Crystal & Space group & Case & Theory & Remark & Result & lab value \\
\hline
Ga2NAs & P3m1 & +0.5% biaxial strain in the (11-20) plane & GGA-PBEsol & - & volume 16.7 Å³ per atom & - \\
Ga$_4$In$_3$P$_6$As & R3m & (0001)-plane biaxial strain: -3% & MACE-MPA-0+D3(BJ) (machine-learned potential) & without LO-TO splitting & highest zone-center phonon 380 cm⁻¹ & - \\
Bi$_4$As$_2$Se$_3$ & P-3m1 & - & r²SCAN & doubtful: it includes the strain energy of another functional's geometry & formation energy -0.21 eV per atom & - \\
WVO$_2$ & R-3m & - & PBEsol+DMFT & - & largest lasting moment of a d shell in the paramagnet 0.677 μB; largest instantaneous moment of a d shell 1.846 μB; mass enhancement of the quasiparticles 1.665 & - \\
Zn$_3$CdBe$_2$Te$_6$ & P3m1 & [1-100]–[11-20] shear strain: +1.5% & DD-PBE0+SOC & - & calculated band gap 1.82 eV & - \\
Ta$_3$ZrGe$_2$ & Fmm2 & - & GGA-PBEsol & - & bulk modulus 191 GPa & - \\
VSTe & P-6m2 & - & DFT-LDA & - & density of states within about 0.2 eV of the Fermi level 1.030 states/eV per atom; spin polarisation near the Fermi level -8.62 %; largest spin moment on one atom 0.514 μB & - \\
Sr3Zn3BiAs2H3 & R3 & at 10 GPa & HSE & - & calculated smallest direct gap 2.202 eV & - \\
BiAgSr & P6$_3$mc & - & DFT-LDA & - & volume 27.1 Å³ per atom & BiAgSr (P63/mmc): volume = 29.10 Å³/atom (diffraction) \\
Lu$_3$LaO$_6$ & Pmn2$_1$ & (100)-plane biaxial strain: +2% & GGA-PBEsol & - & lowest optical phonon at the zone centre (negative if imaginary) 45.52 cm⁻¹; mean electronic relative permittivity 5.004; long-wavelength refractive index (mean over directions) 2.237 & - \\
BiCuBaSe$_3$ & P2$_1$/m & - & GGA-PBEsol & - & electron effective mass 0.26 electron masses & - \\
aluminum phosphate & P2$_1$ & - & r²SCAN & - & formation energy -2.85 eV per atom & AlPO4 (P3221): formation enthalpy = -1734 kJ/mol (298.15 K, HF solution calorimetry of Juza et al.) \\
Hg$_2$Ca$_2$SiGe & P-6m2 & - & HSE & - & density of states within about 0.2 eV of the Fermi level 0.171 states/eV per atom; shear modulus (Hill average) 33.87 GPa; Young's modulus (Hill average) 83.18 GPa; elastic constant C11 134.4 GPa; elastic constant C12 46.42 GPa; elastic constant C13 22.77 GPa & - \\
Ni3Si & I4/mmm & - & GGA-PBEsol & - & lowest optical phonon at the zone centre (negative if imaginary) 193.8 cm⁻¹ & - \\
V2TaSn & Cmcm & - & PBEsol+DMFT & - & largest lasting moment of a d shell in the paramagnet 0.411 μB; largest instantaneous moment of a d shell 1.943 μB; mass enhancement of the quasiparticles 1.462 & - \\
AlLiCs$_2$Cl$_6$ & Fm-3m & (111)-plane biaxial strain: +1.5% & PET-OMAD-S+D3(BJ) (machine-learned potential) & - & energy relative to the unstrained cell 2.088 meV/atom; mean in-plane stress, positive in tension 0.919 GPa & - \\
Nb$_3$Ta & P2/m & - & PET-MAD-S 1.6 (machine-learned potential) & - & bulk modulus 111 GPa & - \\
CuPS$_3$ & P4$_2$/mnm & - & r2SCAN+D4 & without LO-TO splitting & highest zone-center phonon 575 cm⁻¹ & - \\
NiCs$_2$F$_5$ & P4/mmm & under uniaxial strain of -3.6% in the [001] direction & HSE & doubtful: two programs disagree under PBEsol & calculated band gap 3.55 eV & - \\
GaAlSb2 & C2/m & - & GGA-PBEsol & - & volume 29.2 Å³ per atom & - \\
AuKH$_2$ & Immm & - & HSE & - & formation energy -0.11 eV per atom & - \\
NaCa$_2$AsO & P4/mmm, no. 123 & - & DD-RSH-CAM & - & calculated smallest direct gap 1.868 eV & - \\
Pb$_3$GeS$_3$Se & Pmmm & - & optB88-vdW & - & calculated band gap 0.00 eV & - \\
Ga$_2$Ni$_2$LaMg & P-3m1 & - & DFT-LDA & doubtful: it includes the strain energy of another functional's geometry & formation energy -0.44 eV per atom & - \\